Computed values

1. La0.5Bi0.5VO4 (I41/amd, tetragonal), random solid solution: r²SCAN formation energy -2.70 eV/atom
2. BaNiIn (P21/m, monoclinic): r2SCAN+rVV10 formation energy -0.30 eV/atom
3. Cu2Cd0.25Mn0.75GeS4 (Pmn21, orthorhombic), random solid solution: r²SCAN formation energy -0.57 eV/atom
4. Ge2Sb2Se5 (P-3m1): r2SCAN+rVV10 formation energy -0.23 eV/atom
5. Fe0.5Mn0.5Si (P213, cubic), random solid solution: r²SCAN formation energy -0.30 eV/atom
6. In2S3 (R-3c, rhombohedral): r²SCAN formation energy -0.75 eV/atom [expt.: In2S3 (I41/amd): formation enthalpy = -0.74 eV/atom (298 K, thermochemical tables)]
7. YV0.25Co0.75O3 (Pnma, orthorhombic), random solid solution: r2SCAN+U formation energy -2.79 eV/atom
8. V0.65Ti0.35O2 (Pnma), random alloy: r2SCAN+U formation energy -2.69 eV/atom
9. Hf2Ge0.75Ga0.25 (I4/mcm, tetragonal), random solid solution: r²SCAN formation energy -0.66 eV/atom
10. TaVMn (Cmcm, orthorhombic): r²SCAN formation energy -0.09 eV/atom
11. CaFe0.75Mg0.25Si2O6 (C2/c, monoclinic), random solid solution: r2SCAN+U formation energy -3.02 eV/atom
12. C18H6F6N2O4 (P21/c, monoclinic): r2SCAN+rVV10 formation energy -0.55 eV/atom
13. LuV0.375Ni0.625O3 (Pnma, orthorhombic), random solid solution: r2SCAN+U formation energy -2.86 eV/atom
14. U2O3Br4 (C2/m, monoclinic): r2SCAN+rVV10 formation energy -2.40 eV/atom
15. Na2MnP2O7 (P-1, triclinic): r2SCAN+U formation energy -2.49 eV/atom
16. V3As2 (P4/m, tetragonal): r²SCAN formation energy -0.61 eV/atom